[CHGNet 0.3.0 (machine-learned potential)] Sr3HfZr2O9 (space group #123): C44 = 49.78 GPa, ν_VRH = 0.312, longitudinal sound velocity vl (polycrystalline) = 6.560 km/s, speed of sound (shear waves, polycrystal) = 3.427 km/s, elastic-constant Debye temperature TD = 466.9 K
[PET-OMAD-S (machine-learned potential)] TaW (space group #65), uniaxial strain ε = +3% along [100] (remark: without LO-TO splitting): ω_max(Γ) = 192 cm^-1
[SevenNet-l3i5+D3(BJ) (machine-learned potential)] ZnIn2Te4 (space group I-4): V/N = 33 Å³/atom
[PET-OMat-S (machine-learned potential)] CoPt2NiAl4 (space group Amm2), +3% biaxial strain in the (001) plane: E_strain = 16.91 meV per atom, mean biaxial stress (tension positive) = 6.804 GPa
[DFT-PBEsol] Pb2ZrTiO6 (space group #99), biaxially strained by -1.2% in the (001) plane (remark: doubtful): average electron effective mass = 0.82 m0
[DFT (LDA)] wurtzite AlSb (space group P63mc), +2.25% biaxial strain in the (0001) plane (remark: without LO-TO splitting): ω_max(Γ) = 317 cm^-1; vs observed: unstrained AlSb (F-43m): highest zone-centre phonon = 319 cm⁻¹ (infrared reststrahlen reflectivity)
[DFT-PBE] In2GaAlS6 (space group #187), under an applied pressure of 1 GPa: ΔV/V0 = -1.266 %
[optB88-vdW] HfSiO4 (space group I41/amd): V/N = 11 Å³/atom; vs observed: volume = 10.73 Å³/atom (diffraction)